First-principles data

Experimentally, Sc3Co2Ge3 (Cmcm) has a volume of 16.76 Å³/atom (diffraction). MACE-MPA-0 (machine-learned potential) gives Sc3Co2Ge3 (Cmcm, #63) a mean atomic volume of 16 Å^3/atom. DFT-PBEsol predicts that Si3P4 (P31c) has a mean atomic volume of 20 Å^3/atom. MACE-MPA-0 (machine-learned potential) gives Mg4Zn3O7 (R-3m, #166) (R-3m order with 43% unlike pairs) a mean atomic volume of 10 Å^3/atom. r²SCAN+rVV10 predicts that AlGaO3 (Pnma, #62) has a mean atomic volume of 9 Å^3/atom. r²SCAN+rVV10 predicts that TmLi2In (Fm-3m, #225) has a mean atomic volume of 20 Å^3/atom. DFT (LDA) predicts that AlGa2As3 (P3m1, #156) has a mean atomic volume of 22 Å^3/atom. DFT-PBE predicts that normal spinel Mg2TiO4 (Fd-3m) (at 5 GPa) has a mean atomic volume of 10 Å^3/atom. PBE+U gives BaAgMnF6 (Cc, #9) a mean atomic volume of 18 Å^3/atom. PET-OMat-S (machine-learned potential) predicts that MoZr2CN2 (P3m1, #156) (at 6 GPa) has a mean atomic volume of 11 Å^3/atom. DFT-PBEsol gives Lu2RhCoC2 (Pmmm) a mean atomic volume of 14 Å^3/atom. optB88-vdW predicts that AuCuSn8 (C222) (+1% biaxial strain in the (001) plane) has a mean atomic volume of 26 Å^3/atom. SevenNet-l3i5 (machine-learned potential) predicts that Y2GeSiO7 (Cm, #8) (-0.5% biaxial strain in the (010) plane) has a mean atomic volume of 14 Å^3/atom.